{"compound": "C10H18O2", "space_group": "C2", "method": "r²SCAN+rVV10", "atomic volume [Å³/atom]": 7.8}
{"compound": "Sc5InAl2", "space_group": "I4/mcm", "method": "DFT-r2SCAN", "atomic volume [Å³/atom]": 22.5}
{"compound": "ScNbRh2Bi2", "space_group": "Pmn2_1", "method": "DFT-r2SCAN", "atomic volume [Å³/atom]": 21.2}
{"compound": "rock salt TbN", "method": "DFT-r2SCAN", "atomic volume [Å³/atom]": 14.9, "expt.": "volume 15.01 Å³/atom (diffraction)"}
{"compound": "Zr2PtZn16", "space_group": "R3m", "method": "DFT-r2SCAN", "atomic volume [Å³/atom]": 14.7}
{"compound": "Ag2FeGeS4", "space_group": "I-4", "method": "DFT-r2SCAN", "atomic volume [Å³/atom]": 21.4}
{"compound": "Cd2SiAs4", "space_group": "Pnma", "method": "DFT-r2SCAN", "atomic volume [Å³/atom]": 24.2}
{"compound": "Ba3CaZn8", "space_group": "P3m1", "method": "DFT-r2SCAN", "atomic volume [Å³/atom]": 23.7}
{"compound": "Na4NdHo3Te8", "space_group": "R-3m", "method": "r²SCAN+rVV10", "atomic volume [Å³/atom]": 31.2}
{"compound": "YRh2Ga2", "space_group": "P4/nmm", "method": "DFT-r2SCAN", "atomic volume [Å³/atom]": 17.7}
{"compound": "La4AuGa12", "space_group": "Im-3m", "method": "DFT-r2SCAN", "atomic volume [Å³/atom]": 20.9}
{"compound": "Sr2Ru2Ge2C", "space_group": "C2/m", "method": "DFT-r2SCAN", "atomic volume [Å³/atom]": 20.4}
{"compound": "PdIr2O6", "space_group": "P321", "method": "DFT-r2SCAN", "atomic volume [Å³/atom]": 10.5}
{"compound": "LaScSn", "space_group": "I4/mmm", "method": "DFT-r2SCAN", "atomic volume [Å³/atom]": 29.7}
{"compound": "Y6FePd2", "space_group": "P21/c", "method": "DFT-r2SCAN", "atomic volume [Å³/atom]": 26.3}
{"compound": "Sr2CuO2I2", "space_group": "I4/mmm", "method": "r²SCAN+U+rVV10", "atomic volume [Å³/atom]": 22.9}
{"compound": "CsCeI4", "space_group": "C2/c", "method": "r²SCAN+U", "atomic volume [Å³/atom]": 48.8}
{"compound": "BaIn3Al", "space_group": "I4mm", "method": "DFT-r2SCAN", "atomic volume [Å³/atom]": 28.4}
{"compound": "Sn4OF6", "space_group": "P2_12_12_1", "method": "DFT-r2SCAN", "atomic volume [Å³/atom]": 19.5}
{"compound": "AgBi2O4", "space_group": "P4/ncc", "method": "DFT-r2SCAN", "atomic volume [Å³/atom]": 16.9}
{"compound": "Ba2MgGa4Al3", "space_group": "P-4m2", "method": "DFT-r2SCAN", "atomic volume [Å³/atom]": 23.4}
{"compound": "Fr2GaCl5", "space_group": "I4mm", "method": "r²SCAN+rVV10", "atomic volume [Å³/atom]": 34.6}
{"compound": "HgMn(SeCN)4", "space_group": "I-4", "method": "DFT-r2SCAN", "atomic volume [Å³/atom]": 22.6, "expt.": "volume 21.46 Å³/atom (295 K, diffraction)"}
{"compound": "C18H28CoN14O2S2", "space_group": "P-1", "method": "r²SCAN+rVV10", "atomic volume [Å³/atom]": 9.6}